Simulation summary

When Ga3AsSb2 in P3m1 is calculated with r²SCAN, the volume is 27 Å3/atom.
When LiTaO3 (R3c) is measured, the volume is 10.56 Å³/atom (diffraction). We ran GGA-PBEsol on ferroelectric LiTaO3 in R3c and found that its volume is 11 Å3/atom.
We ran GGA-PBEsol on Ti2TaNbRu4 in P4/mmm (2 + 2 superlattice) and found that its volume is 15 Å3/atom.
We ran GGA-PBEsol on TiPtGe2 in Pmn21 and found that its volume is 16 Å3/atom.
We ran GGA-PBEsol on Pt3PdGe4 in Pm and found that its volume is 16 Å3/atom.
When LaPd2Sb2 in P4/nmm is calculated with PET-MAD-S 1.6 (machine-learned potential), the volume is 23 Å3/atom.
Experimentally, CaCl2 (Pnnm) has a volume of 28.09 Å³/atom (diffraction). We ran revPBE on CaCl2 in Fm-3m and found that its volume is 27 Å3/atom.
We ran EAM (force field) on Au2Pd3 in Immm and found that its volume is 16 Å3/atom.
When MgZnO2 in P-4m2 (2 + 2 superlattice) is calculated with GGA-PBEsol, the volume is 12 Å3/atom.
When Cu2NiSn (Fm-3m) is measured, the volume is 13.26 Å³/atom (diffraction). When Cu2NiSn in Cmcm is calculated with GGA-PBE, the volume is 14 Å3/atom.
When Sn2STe in R-3m is calculated with LDA, the volume is 27 Å3/atom.
We ran r²SCAN on Hf4CN3 in C2/m and found that its volume is 12 Å3/atom.
When Sc2In in P63/mmc is calculated with SevenNet-0 (machine-learned potential), the volume is 23 Å3/atom.
We ran MACE-MPA-0 (machine-learned potential) on ZnCdC2O6 in R-3 (1 + 1 superlattice) and found that its volume is 11 Å3/atom.
When HgPbO3 in R-3c is calculated with GGA-PBE, the volume is 15 Å3/atom.
In the lab, GaAs (F-43m) shows a volume of 22.59 Å³/atom (diffraction). We ran MS2 on GaAs and found that its volume is 23 Å3/atom.
We ran MACE-MPA-0 (machine-learned potential) on Pb2Si2CGe3 in Pmm2 and found that its volume is 23 Å3/atom.
When BaPtAs in P63/mmc is calculated with PET-OMAD-S (machine-learned potential), the volume is 25 Å3/atom.
We ran GGA-PBE on In2Al2AsPSb2 in Pmm2 (1/1 SL) and found that its volume is 29 Å3/atom.
We ran GGA-PBEsol on ScInGa2O6 in R3 (2/2 SL) and found that its volume is 11 Å3/atom.
When SnPbSSe in Pm (2/2 SL) is calculated with rVV10, the volume is 28 Å3/atom.
When W4SeTe7 in Pm is calculated with rev-vdW-DF2, the volume is 25 Å3/atom.
When KLaSb in Imm2 is calculated with GGA-PBEsol, the volume is 35 Å3/atom.
When Cs2SnBr3Cl3 in R3m (1/1 SL) is calculated with r²SCAN, the volume is 34 Å3/atom.